Computed values

Formula; Space group; System; Method; Remark; Result; lab value
WMo3SSe7; -; sheet, -2% biaxial strain in its plane; DFT (PBE); -; me* 0.70 m_0; -
tetragonal O2PbSV; P4/mmm; -; r2SCAN meta-GGA; -; total magnetic moment per atom 0.2 μB/atom; -
HfZrSiGeO8; Cm; -; MACE-MPA-0 (machine-learned potential); without LO-TO splitting; top zone-centre optical mode 775 cm-1; -
HfZr3TiN5; Cm; -; DFT (PBE); doubtful: it includes the strain energy of another functional's geometry; E_f -1.7 eV atom⁻¹; -
WSnTe4; P3m1; at 4.5 GPa; rSCAN; doubtful: the result may have an error that comes from the set-up or the analysis; D(E) averaged from about 0.2 eV below to about 0.2 eV above EF 0.528 states/eV per atom; -
monoclinic mercury zinc selenide (Hg2ZnSe3); C2; -; PET-OMat-S (machine-learned potential); -; lowest q = 0 optical phonon frequency ν_opt (minus sign if imaginary) 29.00 cm-1; -
tin telluride (SnTe); -; nanosheet, +1.5% uniaxial strain in its plane, at right angles to a shortest lattice vector, other dimensions held; RPBE; doubtful: the k-points may have missed a band edge, or a crossing of bands; E_vac − E_VBM 3.9 eV; -
trigonal indium gallium nitride (InGa5N6); P31m; +2% biaxial strain in the (10-10) plane; GFN1-xTB (tight binding); -; V/N 14 Å3/atom; -
rhombohedral AsGaInSb; R3m; -0.75% uniaxial strain along [11-20]; DFT-LDA; -; V/N 28 Å3/atom; -
hexagonal Hf2N2S; P6_3/mmc; -; HSE06@PBE; -; theoretical bandgap energy 1.9 eV; -
NbTi3O8; P2/m; -; MACE-MPA-0 (machine-learned potential); -; energy per atom referenced to the C2/m structure -3.96 meV/atom; -
monoclinic AlGaInO6Sc; Cm; -; r2SCANh; -; theoretical bandgap energy 4.0 eV; -
AgReO4; I41/a; +3.6% biaxial strain in the (100) plane; r2SCAN meta-GGA; -; theoretical minimum direct band gap 2.438 eV; -
γ-In2S3; P-3m1; +1% biaxial strain in the (0001) plane; PET-OMat-S+D3(BJ) (machine-learned potential); -; V/N 23 Å3/atom; unstrained In2S3 (R-3c): volume 21.83 Å³/atom (diffraction)
C38-type AlGeMn; -; -; DFT (PBEsol); -; V/N 14 Å3/atom; volume 15.15 Å³/atom (diffraction)
cubic HfO4Si; F-43m; -; MACE-MPA-0 (machine-learned potential); -; lowest q = 0 optical phonon frequency ν_opt (minus sign if imaginary) 31.48 cm-1; -
rhombohedral ruthenium nickel silicide (Ru3NiSi4); R3; -; DFT (PBEsol); -; E_f -0.7 eV atom⁻¹; -
trigonal Cu2SSe; P3m1; -; MACE-MPA-0 (machine-learned potential); -; E_f -0.2 eV atom⁻¹; -
rhombohedral zinc hafnium antimonide (ZnHfSb2); R3m; -; DFT (PBE); -; V/N 32 Å3/atom; -
hexagonal H3O9P3Sc2; P6_3/m; -; DFT (PBEsol); doubtful; hole eff. mass (directional harmonic avg.) 7.274 m_0; -
zinc-blende GaSb; -; -; PBE0; -; theoretical bandgap energy 1.3 eV; band gap 0.73 eV (zincblende, 300 K)
HfSeTe; -; nanosheet; rSCAN; -; E_vac − E_CBM 4.8 eV; -
A15 Cr3Ir; -; +1.6% uniaxial strain along [110]; PET-OMAD-S (machine-learned potential); -; V/N 12 Å3/atom; unstrained Cr3Ir (Pm-3n): volume 12.85 Å³/atom (diffraction)
monoclinic intermetallic Ag4PdNiSn2; Pm; -2% biaxial strain in the (001) plane; DFT (PBEsol); -; "distance from Sn to its farthest first-shell neighbor 3.158 Å; out-of-plane strain ε⊥ for the (001) orientation 3.194 %"; -